DFT results

At the GGA-PBEsol level, cubic cobalt manganese antimonide Co2MnSb [Fm-3m, #225] (in the Co2MnGa lattice) shows a density of states N(E) averaged over approximately EF ± 0.2 eV of 1.010 states/eV per atom, a mean Fermi velocity ⟨vF⟩ of 2.323 10⁵ m/s, a near-EF spin polarization of -56.67 % and a maximum site-projected spin moment of 3.139 μ_B.

According to GGA-PBEsol, hexagonal intermetallic NbPtZn [P-6m2, #187] (remark: without LO-TO splitting) has a highest phonon wavenumber at q = 0 (without LO–TO splitting) of 244 cm-1.

At the LDA level, cubic magnesium aluminum niobium oxide Mg2AlNbO6 [Fm-3m, #225] shows a theoretical band-gap energy of 1.64 eV.

According to GGA-PBEsol, monoclinic AsPPdRb2 [P21/m, #11] ((001) biaxial strain, ε = +2.4%) has a cell volume per atom of 29.5 A^3/atom.

According to SG4, Ba2ScO3F [P4/nmm] (-2.4% uniaxial strain along [001]) has an E_strain of 3.414 meV atom⁻¹ and a uniaxial stress (+ tensile, − compressive) of -2.691 GPa.

At the PET-MAD-S 1.6 (machine-learned potential) level, hexagonal CHfSV [P-6m2, #187] shows a ΔEf of -1.17 eV per atom.

According to vdW-DF-cx, tetragonal calcium lithium indium sulfide CaLi2InS4 [I-42m, #121] (remark: doubtful: it relaxed to a cell whose proportions differ from the given one's by over 8%) has a cell volume per atom of 20.5 A^3/atom.

According to optB88-vdW, monoclinic lithium vanadium fluoride LiVF6 [C2/m, #12] ([001] axis strained uniaxially by +1.2%) has a theoretical band-gap energy of 3.04 eV.

Experimentally, YVO4 (I41/amd) has an optical gap of 3.78 eV (at an unstated temperature, by optical absorption, on a single crystal). According to HISS+SOC, orthorhombic yttrium vanadium oxide YVO4 [Cmcm, #63] has a theoretical band-gap energy of 5.62 eV.

At the rVV10 level, trigonal Al2S2Se3Zn2 [P-3m1, #164] (remark: without LO-TO splitting) shows a highest phonon wavenumber at q = 0 (without LO–TO splitting) of 535 cm-1.

According to r²SCAN, trigonal strontium lead sulfide Sr2PbS3 [P-3m1, #164] has a calculated density of 4.832 g/cc, an average nearest-neighbor distance of 3.010 Å, a unit cell dimension a of 4.263 Å, a cell parameter along the c axis of 10.45 Å and a mean bond length between the Sr site and its 6 nearest neighbours of 3.012 Å.

At the LDA level, cubic ordered Mg0.25Zn0.75Se [P-43m, #215] shows a cell volume per atom of 22.5 A^3/atom.